Simulation summary

At the r2SCAN with independent particles and HSE06's gap level, monoclinic Sn$_5$O$_2$(PO$_4$)$_2$ (C2) shows a high-frequency dielectric constant ε$_∞$ in the independent-particle approximation of 4.21, a polarization anisotropy of the absorption onset of 0.22 eV, a maximum theoretical power conversion efficiency (PCE) of a solar absorber layer 500 nm thick of 1.9 % and a linear absorption coefficient at a wavelength of 589 nm of 0.00 per μm.

According to Boltzmann equation in PET-MAD, on a structure that the potential relaxed and DFT didn't, tetragonal SrTh$_2$N$_2$F$_4$ (I4/mmm) (temperature: 300) has an average lattice thermal conductivity at 300 K from the Boltzmann transport equation with a machine-learned potential of 4.63 W/m-K, a lattice thermal conductivity along the most conductive direction at 300 K from the Boltzmann transport equation with a machine-learned potential of 5.97 W/m-K, a smallest principal value of the MLIP-based BTE lattice thermal conductivity tensor at 300 K of 1.93 W/m-K, a lattice thermal conductivity anisotropy ratio κ$_{max}$/κ$_{min}$ at 300 K (BTE, machine-learned potential) of 3.09, an isotropic average of κ$_l$ at 300 K in the absence of isotopic disorder (MLFF-based Boltzmann transport calculation) of 4.63 W/m-K and an average phonon linewidth-to-frequency ratio at 300 K from the Boltzmann transport equation with a machine-learned interatomic potential of 3.9 %.

At the r2SCAN meta-GGA level, NaCl-type barium monosulfide shows a formation energy from the elements of -2.43 eV/atom. As measured, it has a formation enthalpy of -443.5 kJ/mol (NaCl type, 298 K).

According to r2SCAN, from the Fermi surface, tetragonal ThCuPO (P4/nmm) has a mean plasma energy ħω_p of 0.75 eV.

At the r2SCAN+rVV10, from the Fermi surface level, trigonal NaCu$_4$S$_4$ (P$\bar{3}$m1) shows a mean plasma energy ħω_p of 2.89 eV.

At the r2SCAN meta-GGA level, tetragonal Ra$_2$IrH$_4$ (I4/mmm) shows a phonon-limited resistivity at 300 K along the most conductive direction (r2SCAN) of 11.65 μΩ-cm, a ratio of the largest to the smallest principal resistivity calculated with r2SCAN of 7.17, an electrical resistivity due to phonon scattering at 77 K, calculated with Ziman's formula and the r2SCAN functional of 3.27 μΩ-cm, a phonon-limited temperature coefficient of resistivity α (r2SCAN, 300 K) of 0.383 % per K, a Drude momentum relaxation time at T = 300 K calculated with r²SCAN of 30.0 fs and an intraband plasma energy at the r2SCAN level of 3.16 eV.

According to DFT (PBEsol), tetragonal SrNiN (P4$_2$/mmc) has a square-wire resistivity ρ (w = 8 nm, T = 300 K) of 6.3 μΩ-cm.

At the DFT (PBE) level, tetragonal Rb$_2$SnTe$_5$ (I4/mcm) shows a volume per atom of 39.1 Å³/atom.

At the r2SCANh level, cubic La$_3$TlC (Pm$\bar{3}$m) shows a formation energy from the elements of -0.46 eV/atom.

At the r2SCAN meta-GGA level, monoclinic strontium iodate (P2$_1$) shows a volume per atom of 15.9 Å³/atom. Experiment gives Sr(IO3)2 (P-1) a volume of 16.06 Å³/atom (296 K, diffraction).

At the RPBE against the same structure level, YPt2 (Fd-3m) (compare: structure) shows a RPBE energy relative to the lower-energy structure reported for its trial of 44 meV atom⁻¹.

At the r2SCAN meta-GGA level, orthorhombic TcMn$_2$B$_4$ (Immm) shows a mass density of 7.03 g/cm³, a cohesion energy of 5.69 eV/atom and an electronic DOS g(E$_F$) of 0.443 per eV per atom.

According to an independent-particle absorption spectrum (r2SCAN+rVV10, shifted to HSE06's gap), monoclinic Li$_4$MoO$_5$ (Cc) (gap: HSE06, wavelength: 1550, thickness: 500) has a calculated absorption onset offset E$_{onset}$ − E$_g$ of 0.07 eV, a polarization anisotropy of the absorption onset of 0.11 eV, a linear absorption coefficient at a wavelength of 1550 nm of 0.00 per μm, a maximum theoretical power conversion efficiency (PCE) of a solar absorber layer 500 nm thick of 0.1 %, a refractive index at a wavelength of 1550 nm of 2.17 and a Δn at 1550 nm of 0.146.

According to DFT (PBEsol), orthorhombic ZrAl$_2$B$_4$ (Immm) has a mass density of 4.48 g/cm³ and an electronic DOS g(E$_F$) of 0.23 per eV per atom.

At the DFT-LDA level, orthorhombic VIrSi (Pnma) shows a 58.4 nm reflectivity calculated with time-dependent DFT of 23.4 %, a 30.4 nm reflectivity calculated with time-dependent DFT of 0.77 %, a TDDFT absorption depth at 58.4 nm of 8.3 nm and a TDDFT absorption depth at 30.4 nm of 15.2 nm.

According to r2SCAN meta-GGA, rhombohedral RaNbO$_3$ (R$\bar{3}$m) has a formation energy from the elements of -2.95 eV/atom.